cubic LiAg3TiS4 (P-43m) / PBEsol+DMFT / maximum PM-phase persistent d-shell moment: 0.000 Bohr magnetons / maximum short-time (τ = 0) d-shell moment: 1.511 Bohr magnetons
InAlN2 (P3m1), at 7.5 GPa / PET-OMAD-S (machine-learned potential) / V/N: 12.4 A^3/atom
trigonal Mo2MnS2Se4 (P3m1) / rVV10 (remark: not the ground state; without LO-TO splitting) / highest-frequency Γ mode without LO–TO splitting: 333 cm⁻¹
rhombohedral barium hexafluorotitanate (BaTiF6) (R-3m) / PBEsol / ΔH_f: -3.69 eV/atom
trigonal BaBiPO6 (P312) / MS-PBEl / ΔH_f: -1.73 eV/atom
Pb3CdTe4 (Pmmm), +2% biaxial strain in the (001) plane / BEEF-vdW (remark: without LO-TO splitting) / highest-frequency Γ mode without LO–TO splitting: 106 cm⁻¹
cubic TaMnIrAl (F-43m) / HISS / calculated energy gap: 1.33 eV
Cd2Zn2S3Te (R3m), -3% biaxial strain in the (0001) plane, other dimensions held / Stillinger-Weber (force field) (remark: without LO-TO splitting) / highest-frequency Γ mode without LO–TO splitting: 479 cm⁻¹
orthorhombic Ni3IrCo4 (C222) / HISS (remark: doubtful: the cell isn't fully relaxed) / average DOS within approximately ±0.4 eV of the Fermi level: 0.314 states/eV per atom / spin polarization near the Fermi level: -37.52 % / maximum local spin moment: 2.142 Bohr magnetons
tetragonal Cs4TlCl5 (I4), +2.4% strain applied along the [100] axis / SevenNet-l3i5+D3(BJ) (machine-learned potential) / energy difference ΔE with respect to the unstrained lattice: 1.130 meV/atom / tension-positive uniaxial stress: 0.393 GPa
monoclinic RbAuSeTe2 (C2/c) / HSE06 / calculated energy gap: 1.29 eV
SrLaNS (R3m) / WC (remark: doubtful: it includes the strain energy of another functional's geometry) / ΔH_f: -1.89 eV/atom
tetragonal SrMgCu (P4/nmm) / r²SCAN / ΔH_f: -0.03 eV/atom
monoclinic SrPtAs2 (P2/m) / PET-OMAD-S (machine-learned potential) (remark: without LO-TO splitting) / highest-frequency Γ mode without LO–TO splitting: 233 cm⁻¹
tetragonal SrMg2InSn (I4mm), [110], [001] shear strain component = +5.4% / r²SCAN / average DOS within approximately ±0.2 eV of the Fermi level: 0.240 states/eV per atom / energy difference ΔE with respect to the unstrained lattice: 8.741 meV/atom / tangential stress: 1.845 GPa
Li3N (Pm-3m), -2% uniaxial strain along [001] / TPSS / calculated direct band gap: 1.589 eV
orthorhombic AgCu2AsS4 (Pmn2_1) / PBEsol / K_0: 78 GPa
CuAgMnSiTe4 (I-4) / PBEsol / net magnetic moment μ: 0.61 μ_B/atom
tetragonal AlNiP (P4/nmm) / PBEsol+DMFT / maximum PM-phase persistent d-shell moment: 0.021 Bohr magnetons / maximum short-time (τ = 0) d-shell moment: 0.929 Bohr magnetons / mass enhancement m*/m: 1.087
TaCr2 (Fd-3m), -1% uniaxial strain along [111] / BEEF-vdW / average DOS within approximately ±0.2 eV of the Fermi level: 1.037 states/eV per atom / energy difference ΔE with respect to the unstrained lattice: 1.047 meV/atom / tension-positive uniaxial stress: -2.358 GPa
monoclinic Ag2MgSiO4 (C2/m) / PBEsol / static ε_r: 11.7
monoclinic Na2CaHfTe4 (P2/m) / PBEsol (remark: without LO-TO splitting) / highest-frequency Γ mode without LO–TO splitting: 207 cm⁻¹
trigonal BeZnS2 (P3m1) / PBEsol / Debye temperature Θ_D from the average sound velocity: 466.5 K
tetragonal Cs2Li2OIBr (I4mm) / evGW0@PBEsol / calculated energy gap: 3.33 eV
triclinic K6B2AsP3 (P1) / MACE-MPA-0 (machine-learned potential) / isotropic shear modulus μ (Hill approximation): 8.71 GPa / E_VRH: 22.67 GPa / max. Γ phonon freq. (computed cell): 1077 cm⁻¹ / energy relative to the composition-weighted average of K3BP2 and K3BAs2 in their C2/c forms: -2.057 meV/atom / Poisson's ratio (Hill): 0.302 / longitudinal sound speed in the polycrystalline material: 3.933 km/s
TaB2 (Pmmn) / rev-vdW-DF2 / K_0: 254 GPa [lab value: TaB2 (AlB2-type hexagonal, P6/mmm): bulk modulus 336.3 GPa (powder, equation of state from high-pressure X-ray diffraction)]
tetragonal Zn4SSe3 (I-42m) / LDA / calculated energy gap: 1.57 eV
Pt2Mo-type VNi2 (Immm), -1.6% biaxial strain in the (010) plane / MACE-MPA-0 (machine-learned potential) / energy difference ΔE with respect to the unstrained lattice: 4.054 meV/atom / average of the two in-plane principal stresses (tension taken as positive): -3.656 GPa
rutile germanium dioxide, [001], [100] shear strain component = +1.5% / MACE-MPA-0 (machine-learned potential) / energy difference ΔE with respect to the unstrained lattice: 0.946 meV/atom / tangential stress: 2.076 GPa
trigonal CdZn7S4Se4 (P3m1) / r²SCAN / V/N: 21.8 A^3/atom
tetragonal YCuOSe (P4/nmm), at 5 gigapascals / PET-OMat-S (machine-learned potential) (remark: without LO-TO splitting) / highest-frequency Γ mode without LO–TO splitting: 532 cm⁻¹
orthorhombic TiRuIrPt (Pmmm) / r²SCAN / V/N: 14.4 A^3/atom